First-principles data

Calculations on the (10-10) surface of La3NiIn3Ge2 in P-62m (19.4 Å film) with optB88-vdW yield a D(E) averaged from about 0.2 eV below to about 0.2 eV above EF of 0.552 states/eV per atom.

With TM, we obtain for V2AlC (vanadium aluminum carbide) in R3m a D(E) averaged from about 0.2 eV below to about 0.2 eV above EF of 0.536 states/eV per atom and an average Fermi velocity of 3.222 10⁵ m/s.

Calculations on RhNi3 in Pm-3m with HSEsol yield a D(E) averaged from about 0.2 eV below to about 0.2 eV above EF of 0.462 states/eV per atom, a spin polarization near EF of -60.83 % and a maximum local spin moment of 1.108 μB.

Calculations on BaIrIn2 in R3m with LDA yield a D(E) averaged from about 0.2 eV below to about 0.2 eV above EF of 0.589 states/eV per atom and an average Fermi velocity of 4.118 10⁵ m/s.

Calculations on the (10-11) surface of Cu7Al6 in R-3m (4.1 Å film) with r²SCAN+D3(BJ) yield a D(E) averaged from about 0.2 eV below to about 0.2 eV above EF of 0.448 states/eV per atom.

With v2-sregTM, we obtain for W3MoCr2 in P4/mmm a D(E) averaged from about 0.2 eV below to about 0.2 eV above EF of 0.534 states/eV per atom.

Calculations on a film with its surfaces parallel to the (10-10) planes of Sc3As2S (about 10 Å thick ({211} on the underlying cubic axes), with In for the outermost Sc) with EV93 yield a D(E) averaged from about 0.2 eV below to about 0.2 eV above EF of 0.178 states/eV per atom.

Calculations on the (10-10) surface of Sr6RhSb2 in P-62m (7.5 Å film) with HSE03 yield a D(E) averaged from about 0.2 eV below to about 0.2 eV above EF of 0.538 states/eV per atom.

Calculations on PtCu2Al in C2/m with LDA yield a D(E) averaged from about 0.2 eV below to about 0.2 eV above EF of 0.293 states/eV per atom and an average Fermi velocity of 8.447 10⁵ m/s.

Calculations on a film with its surfaces parallel to the (001) planes of BaIrAs2 (about 11 Å thick (on the ordered crystal's own axes), with Ni for the outermost Ir) with r²SCAN yield a D(E) averaged from about 0.2 eV below to about 0.2 eV above EF of 0.600 states/eV per atom.

Calculations on Ca2Cu2Ga in C2/c with vdW-DF2 yield a D(E) averaged from about 0.2 eV below to about 0.2 eV above EF of 0.615 states/eV per atom.

With GGA-PBEsol, we obtain for the (001) surface of W4Mo4Cr in Fmmm (13.2 Å film) a D(E) averaged from about 0.2 eV below to about 0.2 eV above EF of 0.789 states/eV per atom.

With GGA-PBEsol, we obtain for the (010) surface of Ta2Rh3 in Fdd2 (9.8 Å film) a D(E) averaged from about 0.2 eV below to about 0.2 eV above EF of 0.953 states/eV per atom.

Calculations on the (10-10) surface of HfZr2Co3 in P-3m1 (7.7 Å film) with HSE yield a D(E) averaged from about 0.2 eV below to about 0.2 eV above EF of 0.401 states/eV per atom, a spin polarization near EF of 12.14 % and a maximum local spin moment of 1.658 μB.

With GGA-PBEsol, we obtain for the (11-20) surface of PdAuSnSb in P3m1 (8.4 Å film) a D(E) averaged from about 0.2 eV below to about 0.2 eV above EF of 0.452 states/eV per atom.

With SCAN+rVV10, we obtain for NiCuAl2 in P4/mmm a D(E) averaged from about 0.2 eV below to about 0.2 eV above EF of 0.226 states/eV per atom and an average Fermi velocity of 9.311 10⁵ m/s.

With GGA-PBEsol, we obtain for the (110) surface of Co2CuAl3 in P4/mmm (4.0 Å film) a D(E) averaged from about 0.2 eV below to about 0.2 eV above EF of 0.826 states/eV per atom and a maximum local spin moment of 0.688 μB.

Calculations on the (001) surface of Sc3Se2S in Immm (22.8 Å film) with HSE yield a D(E) averaged from about 0.2 eV below to about 0.2 eV above EF of 0.373 states/eV per atom.

With r²SCAN, we obtain for MoPd2 in Cmcm a D(E) averaged from about 0.2 eV below to about 0.2 eV above EF of 0.530 states/eV per atom.

Calculations on the (110) surface of Sc3VRu4 in P4/mmm (6.6 Å film) with r²SCAN yield a D(E) averaged from about 0.2 eV below to about 0.2 eV above EF of 0.885 states/eV per atom.

Calculations on the (100) surface of Cu4Zn4Al in I4/mmm (7.8 Å film) with MS-PBEl (remark: doubtful) yield a D(E) averaged from about 0.2 eV below to about 0.2 eV above EF of 0.432 states/eV per atom.

Calculations on the (001) surface of Ca8PtIn2 in C2/m (13.5 Å film) with GGA-PBEsol yield a D(E) averaged from about 0.2 eV below to about 0.2 eV above EF of 1.061 states/eV per atom.

With optB88-vdW, we obtain for the (11-20) surface of Co4Pt2Cu in R-3m (3.9 Å film) a D(E) averaged from about 0.2 eV below to about 0.2 eV above EF of 1.297 states/eV per atom, a spin polarization near EF of -67.48 % and a maximum local spin moment of 1.944 μB.

Calculations on CeAl in Cmcm with PBEsol+SOC yield a D(E) averaged from about 0.2 eV below to about 0.2 eV above EF of 2.781 states/eV per atom, a maximum local spin moment of 0.420 μB and a highest atom-resolved orbital moment mL in absolute value of 0.176 μB. When it is measured, the ordered moment is 1.72 μB (polycrystal, for Ce, neutron scattering).

Calculations on the (10-10) surface of Sc3PtZn3Si2 in P-62m (5.6 Å film) with HSE12s yield a D(E) averaged from about 0.2 eV below to about 0.2 eV above EF of 0.263 states/eV per atom.

Calculations on the (11-20) surface of O3-sodium titanium disulfide in R-3m (6.9 Å film) with GGA-PBEsol yield a D(E) averaged from about 0.2 eV below to about 0.2 eV above EF of 0.559 states/eV per atom.

With GGA-PBEsol, we obtain for the (100) surface of LaPt2B2C (lanthanum platinum borocarbide) in I4/mmm (3.8 Å film) a D(E) averaged from about 0.2 eV below to about 0.2 eV above EF of 0.376 states/eV per atom.

Calculations on the (100) surface of CrB-type niobium monoboride (9.8 Å film) with SCAN+rVV10 yield a D(E) averaged from about 0.2 eV below to about 0.2 eV above EF of 0.458 states/eV per atom.

Calculations on the (0001) surface of rhombohedral samarium oxyfluoride (12.8 Å film) with GGA-PBEsol yield a D(E) averaged from about 0.2 eV below to about 0.2 eV above EF of 2.177 states/eV per atom, a spin polarization near EF of 100 % and a maximum local spin moment of 4.974 μB.

Calculations on a film with its surfaces parallel to the (10-10) planes of CuIn (about 11 Å thick, with Al for the outermost In) with r²SCAN yield a D(E) averaged from about 0.2 eV below to about 0.2 eV above EF of 0.438 states/eV per atom.

With GGA-PBEsol, we obtain for the (100) surface of BaNiGe in P4/nmm (10.3 Å film) a D(E) averaged from about 0.2 eV below to about 0.2 eV above EF of 0.842 states/eV per atom.

With r²SCAN, we obtain for the (11-20) surface of FeCo3Ni2 in P3m1 (7.4 Å film) a D(E) averaged from about 0.2 eV below to about 0.2 eV above EF of 0.800 states/eV per atom, a spin polarization near EF of -63.50 % and a maximum local spin moment of 3.248 μB.